Calculated properties

Ag2CsI3 (Cmcm, no. 63) | DFT (PBEsol) | volume 38.5 Å³ per atom [experiment: Ag2CsI3 (Pnma): volume = 39.52 Å³/atom (diffraction)]
AlMoGe (P3_212, no. 153) | CHGNet 0.3.0 (machine-learned potential) | volume 15.3 Å³ per atom
Mg3GaP (Pm-3m) | PET-MAD-S 1.6 (machine-learned potential) | volume 22.7 Å³ per atom
beta-mercurous molybdate | PET-OMat-S+D3(BJ) (machine-learned potential) | volume 18.2 Å³ per atom
wurtzite LiF (P63mc) | PET-OMAD-S (machine-learned potential) | volume 10.0 Å³ per atom [experiment: LiF (Fm-3m): volume = 8.17 Å³/atom (diffraction)]
Ga2Mg3N4 (C2/c, no. 15) | PET-OMat-S (machine-learned potential) | volume 11.7 Å³ per atom
PtSr2O2S2 (Imm2, no. 44), -0.5% strain applied along the [001] axis | DFT (PBE) | volume 19.1 Å³ per atom
Ta2MoSi6 (C222) | DFT (r2SCAN) | volume 14.1 Å³ per atom
ordered Cd0.5Zn0.5Te (Pmn2_1, no. 31), ε_biax = -1% in the (001) plane | bond-order (force field) | volume 30.2 Å³ per atom
SnZrS2Se2 (Cm, no. 8), ε_biax = +2.4% in the (100) plane | DFT (LDA) | volume 23.5 Å³ per atom
NiPd3BaC (Pnma, no. 62) | DFT (PBE) | volume 16.7 Å³ per atom
AlGa3N2Sb2 (Pmm2, no. 25) | PET-OMAD-S (machine-learned potential) | volume 18.4 Å³ per atom
NiO (P42/mmc), -2% uniaxial strain along [100] | DFT (r2SCAN) | volume 9.5 Å³ per atom [experiment: unstrained NiO (Fm-3m): volume = 9.12 Å³/atom (diffraction)]
α-silver orthovanadate, ε_biax = +1.5% in the (001) plane | DFT (PBEsol) | volume 14.2 Å³ per atom [experiment: unstrained Ag3VO4 (C2/c): volume = 14.58 Å³/atom (100 K, diffraction)]
ordered W0.5Mo0.5O3 (Fm-3m, no. 225), ε_biax = +2% in the (001) plane | PW91 | volume 14.6 Å³ per atom
Hf5N5O2 (C2/m, no. 12) | DFT (PBE) | volume 11.7 Å³ per atom
CuPt-ordered In2PAs (R3m) | DFT (PBE) | volume 28.2 Å³ per atom
Ge3CO8 (C2, no. 5) | SevenNet-0+D3(BJ) (machine-learned potential) | volume 12.4 Å³ per atom
ordered Ta0.6Nb0.4C (R-3m, no. 166), +1% strain applied along the [11-20] axis | DFT (PBEsol) | volume 11.0 Å³ per atom
Cu2O (Pn-3m) | DFT (LDA) | volume 12.2 Å³ per atom [experiment: volume = 12.96 Å³/atom (diffraction)]
PbCdS2O6 (Pm) | DFT (PBEsol) | volume 13.5 Å³ per atom
rutile TiO2 (P42/mnm) | WC | volume 10.4 Å³ per atom [experiment: volume = 10.41 Å³/atom (diffraction)]
NaAsF4 (R-3m, no. 166) | DFT (PBE) | volume 13.2 Å³ per atom
GeSi2N4 (Pm), +1% uniaxial strain along [010] | PET-OMat-S (machine-learned potential) | volume 11.3 Å³ per atom
PtPdGeSi (Cm) | DFT (PBEsol) | volume 15.4 Å³ per atom
OsNbLi2S6 (R-3, no. 148) | DFT (PBEsol) | volume 17.1 Å³ per atom
cubic tricobalt tetraoxide | DFT (LDA) | volume 8.8 Å³ per atom [experiment: volume = 9.37 Å³/atom (diffraction)]
zinc-blende aluminium phosphide | DFT (PBE) | volume 20.9 Å³ per atom
MgNi4Ge (P-6m2, no. 187) | DFT (PBEsol) | volume 11.7 Å³ per atom
ZnTe (F-43m) | DFT (r2SCAN) | volume 28.2 Å³ per atom [experiment: volume = 28.22 Å³/atom (diffraction)]
Zr2CN (R-3m, no. 166), ε_biax = -0.5% in the (0001) plane | DFT (PBEsol) | volume 12.2 Å³ per atom
ZrGe2SiO8 (Cmm2, no. 35) | rigid-ion Morse (force field) | volume 10.0 Å³ per atom